According to revM06, Au_{Mg} in trigonal CaMgS2O8 [#164] (site fraction 1/6) (remark: doubtful) has a theoretical largest spacing between adjacent energy levels near the Fermi level of 4.365 eV.

At the r²SCAN+D3(BJ)-ATM level, Ti_{Hf} in orthorhombic CuBiHfS4 [#74] (site fraction 1/4) shows a theoretical largest spacing between adjacent energy levels near the Fermi level of 0.241 eV and a theoretical E_LUMO − E_HOMO of 0.241 eV.

According to TPSS, Cl_{Br} (site 1 of 3) in monoclinic K2TeBr6 [#14] (x_Cl = 8.33%) has a theoretical largest spacing between adjacent energy levels near the Fermi level of 2.601 eV and a theoretical E_LUMO − E_HOMO of 2.601 eV. Experiment gives undoped K2TeBr6 (P21/c) an optical gap of 2.17 eV (optical).

According to HSE06, Br substituting for Te in CaScCuS2Te [Cmcm] (1 in 6) has a theoretical largest spacing between adjacent energy levels near the Fermi level of 0.963 eV and a theoretical E_LUMO − E_HOMO of 0.000 eV.

According to HISS, cubic YSc7N8 [#225] has a theoretical largest spacing between adjacent energy levels near the Fermi level of 1.451 eV and a theoretical E_LUMO − E_HOMO of 1.451 eV.

At the M08-SO level, neutral N_{Li} (next to 4 Li, 4 N and 2 V) in α-Li7VN4 (cell size N_atoms = 48) (remark: doubtful) shows a theoretical largest spacing between adjacent energy levels near the Fermi level of 4.855 eV.

At the r²SCAN level, P_{Ti} in cubic SrTiO3 [#221] (site fraction 1/8) shows a theoretical largest spacing between adjacent energy levels near the Fermi level of 2.401 eV and a theoretical E_LUMO − E_HOMO of 0.000 eV. In experiments on undoped SrTiO3 (cubic perovskite, Pm-3m), the band gap is 3.2 eV.

According to HISS, monoclinic CdGa2SnO6 [#15] has a theoretical largest spacing between adjacent energy levels near the Fermi level of 4.248 eV and a theoretical E_LUMO − E_HOMO of 4.248 eV.

At the DD-r²SCANH level, Mn_{Nb} in monoclinic Ba2LaNbO6 [#12] (site fraction 1/4) shows a theoretical largest spacing between adjacent energy levels near the Fermi level of 2.995 eV, a theoretical E_LUMO − E_HOMO of 1.100 eV, a cell spin magnetic moment of 2 Bohr magnetons and a largest local magnetic moment (spin contribution) of 2.745 Bohr magnetons.

According to r²SCAN+rVV10, Hg_{Zn} (4-fold site) in triclinic CrZnSF5 [#1] (site fraction 1/4) (remark: doubtful) has a theoretical largest spacing between adjacent energy levels near the Fermi level of 1.167 eV.

At the HSE06 level, Bi substituting for Se (4-fold site) in CaY2Se4 [P2/m] (1 in 16) shows a theoretical largest spacing between adjacent energy levels near the Fermi level of 0.687 eV, a theoretical E_LUMO − E_HOMO of 0.687 eV, a cell spin magnetic moment of 1 Bohr magnetons and a largest local magnetic moment (spin contribution) of 0.412 Bohr magnetons.

At the HSE06 level, neutral V_{Cr} (site 1 of 2) in monoclinic Ag2Cr3TaS8 [#10] (cell size N_atoms = 28) (remark: not the ground state; doubtful: the moment doesn't fit the electron count, so bands are partly filled on this k-mesh) shows a theoretical largest spacing between adjacent energy levels near the Fermi level of 0.709 eV, a theoretical E_LUMO − E_HOMO of 0.000 eV, a cell spin magnetic moment of 12.25 Bohr magnetons and a largest local magnetic moment (spin contribution) of 3.048 Bohr magnetons.